With r²SCAN+D3(BJ), we obtain for C16H4Cl4N4 (P-1) (at 0.5 GPa) (remark: doubtful: the cell isn't fully relaxed) a theoretical energy gap of 1.69 eV.

Measurements on unstrained InS (orthorhombic, Pnnm) find a band gap of 2.11 eV (single crystal, 10 K, optical absorption). Calculations on InS (Pnnm) (+1% uniaxial strain along [001]) with r²SCAN50 yield a theoretical energy gap of 4.78 eV.

With HISS, we obtain for rhombohedral Au2AlGaO4 (R-3m) a theoretical energy gap of 2.13 eV.

Experiment gives SrSnO3 (Pnma) at ambient pressure a band gap of 3.9 eV (powder, 295 K, UV-Vis-NIR reflectance). With WC, we obtain for orthorhombic SrSnO3 (Imma) (under an applied pressure of 7.5 GPa) a theoretical energy gap of 1.97 eV.

With HSE06, we obtain for orthorhombic TaGeW2Si2 (Amm2) a theoretical energy gap of 0.00 eV.

Calculations on trigonal Ga8TeSe4S3 (P3m1) with evGW0@r²SCAN yield a theoretical energy gap of 1.51 eV.

With HSE06, we obtain for tetragonal LaAg2SbO2Se2 (P4mm) a theoretical energy gap of 0.60 eV.

With RS-DDH, we obtain for orthorhombic Al5Sb3Se3 (Pmm2) (uniaxial ε_[010] = +2.4%, ε_⊥ = 0) a theoretical energy gap of 1.48 eV.